{"compound": "cassiterite (tin(IV) oxide)", "system": "+1.5% (100) biaxial strain", "method": "PET-MAD-S 1.6 (machine-learned potential)", "volume [Å3/atom]": 12.2, "expt.": "unstrained SnO2 (P42/mnm): volume 11.97 Å³/atom (diffraction)"}
{"compound": "Sn5GeSi3C", "space_group": "Cm", "system": "-3% (001) biaxial strain", "method": "SOGGA", "volume [Å3/atom]": 23.5}
{"compound": "MoMgSrBaO6", "space_group": "F-43m", "method": "MS0", "me* [m_e]": 1.13}
{"compound": "ScLuTe2BrCl", "space_group": "Pmm2", "system": "-1.5% (001) biaxial strain", "method": "r2SCAN+D3(BJ)", "volume [Å3/atom]": 30.3}
{"compound": "Cu2CdGeTe4", "space_group": "I-42m", "method": "PBEsol", "arithmetic mean of the Voigt and Reuss shear moduli [GPa]": 21.27, "E_Hill [GPa]": 56.30, "elastic stiffness c11 [GPa]": 71.84, "elastic stiffness c12 [GPa]": 45.15, "elastic stiffness c13 [GPa]": 44.10, "elastic stiffness c33 [GPa]": 68.81}
{"compound": "HfYNO2", "space_group": "I212121", "method": "r2SCAN", "hole conductivity effective mass (directional harmonic mean) [m_e]": 1.006}
{"compound": "NbWRuC3 (niobium tungsten ruthenium carbide)", "space_group": "Cm", "method": "PBEsol", "volume [Å3/atom]": 10.3}
{"compound": "TiSnPtS6 (titanium tin platinum sulfide)", "space_group": "R3", "system": "+2.4% (0001) biaxial strain", "method": "r2SCAN+D3(BJ)", "volume [Å3/atom]": 21.2}
{"compound": "ScLi2O2F", "space_group": "P-3m1", "method": "HSE06", "theoretical band gap [eV]": 5.95}
{"compound": "Tb2B (terbium boride)", "space_group": "R-3m", "method": "PBEsol", "remark": "without LO-TO splitting", "highest-frequency Γ mode without LO–TO splitting [cm⁻¹]": 365}
{"compound": "Sc4PN3", "space_group": "Pm-3m", "method": "HISS", "θD from the mean sound velocity [K]": 813.8}
{"compound": "NbAlCo4 intermetallic", "space_group": "F-43m", "method": "r2SCAN", "mass per unit volume [g/cm3]": 8.290, "nearest-neighbor distance averaged over all atoms [angstrom]": 2.445, "length of lattice vector a [angstrom]": 6.580, "mean Al-site bond distance (CN = 16) [angstrom]": 2.756}
{"compound": "Al2Mg2S3Te2", "space_group": "P-3m1", "method": "r2SCAN", "hole conductivity effective mass (directional harmonic mean) [m_e]": 0.372}
{"compound": "PdNi2Zn intermetallic", "space_group": "P4/mmm", "method": "MACE-MPA-0 (machine-learned potential)", "volume [Å3/atom]": 12.7}
{"compound": "HfIn3N4 (hafnium indium nitride)", "space_group": "Pm-3m", "system": "+1.6% (110) biaxial strain", "method": "MACE-MPA-0 (machine-learned potential)", "remark": "without LO-TO splitting", "highest-frequency Γ mode without LO–TO splitting [cm⁻¹]": 405}
{"compound": "Au4SnSb", "space_group": "P4mm", "method": "OFR2", "theoretical band gap [eV]": 0.00}
{"compound": "Ti6Nb2MoNi3 intermetallic", "space_group": "Cmmm", "method": "BLYP", "density of states within about 0.4 eV of the Fermi energy [states/eV per atom]": 1.101}
{"compound": "ordered Sn0.125Si0.375Ge0.5", "space_group": "P3m1", "method": "r2SCAN", "remark": "without LO-TO splitting", "highest-frequency Γ mode without LO–TO splitting [cm⁻¹]": 455}
{"compound": "Ba2AuN", "space_group": "R3m", "method": "rMGGAC", "theoretical band gap [eV]": 0.96}
{"compound": "Ga2InAs2Sb", "space_group": "Cm", "method": "PBEsol", "arithmetic mean of the Voigt and Reuss shear moduli [GPa]": 29.14, "E_Hill [GPa]": 74.45, "polycrystalline Poisson's ratio ν (Hill average)": 0.278, "estimated Vickers hardness (empirical correlation) [GPa]": 4.400, "longitudinal sound velocity vl (polycrystalline) [km/s]": 4.151, "transverse elastic wave velocity in the polycrystal [km/s]": 2.303}
{"compound": "Nb2Hf2CN3", "space_group": "P4mm", "method": "PET-OMAD-S (machine-learned potential)", "volume [Å3/atom]": 11.1}
{"compound": "SrNiGeZn2", "space_group": "Cmcm", "method": "HSE06", "volume [Å3/atom]": 19.2}
{"compound": "Ga2Se2Te", "space_group": "Immm", "method": "r2SCAN", "mass per unit volume [g/cm3]": 5.644, "nearest-neighbor distance averaged over all atoms [angstrom]": 2.547, "length of lattice vector a [angstrom]": 3.685, "lattice constant b [angstrom]": 5.612, "c-axis lattice parameter [angstrom]": 12.10, "mean Ga-site bond distance (CN = 6) [angstrom]": 2.707}
{"compound": "Y2Rh3Zn intermetallic", "space_group": "R-3m", "method": "PBEsol", "resistivity ρ at 300 K [μΩ cm]": 30.6}
{"compound": "InGa5As3Sb3", "space_group": "P3m1", "system": "+1.6% biaxial strain in the (0001) plane", "method": "N12", "remark": "without LO-TO splitting", "highest-frequency Γ mode without LO–TO splitting [cm⁻¹]": 254}
{"compound": "ZnHfN2 (zinc hafnium nitride)", "space_group": "I-42d", "method": "DD-r2SCANH", "theoretical Eg^dir [eV]": 4.174}
{"compound": "Ga2Al2BAs5", "space_group": "R3m", "system": "+1.5% biaxial strain in the (10-10) plane, other dimensions held", "method": "MGGAC", "theoretical band gap [eV]": 0.88}
{"compound": "Ce6Ga2ON", "space_group": "Fm-3m", "method": "MS-PBEl", "magnetic moment [μB per atom]": 0.44}
{"compound": "ordered Ga0.6Al0.4As0.4Sb0.6", "space_group": "R3m", "method": "DD-RSH-CAM", "theoretical Eg^dir [eV]": 0.856}
{"compound": "CdCN2", "space_group": "I-42d", "system": "-1.5% biaxial strain in the (100) plane", "method": "r2SCAN", "min. optical phonon freq. at Γ (imag. as negative) [cm⁻¹]": 23.15}
{"compound": "Ti2MoVN4 (titanium molybdenum vanadium nitride)", "space_group": "P3m1", "method": "PBEsol+SOC", "density of states within about 0.2 eV of the Fermi energy [states/eV per atom]": 0.579, "highest spin moment of any atom [μB]": 0.416, "largest magnitude of the atomic orbital moment μL [μB]": 0.007}
{"compound": "HfTaWMo intermetallic", "space_group": "Pm", "system": "keeping the TiTaWMo lattice", "method": "LDA", "density of states within about 0.2 eV of the Fermi energy [states/eV per atom]": 0.901, "average vF [10⁵ m/s]": 4.817}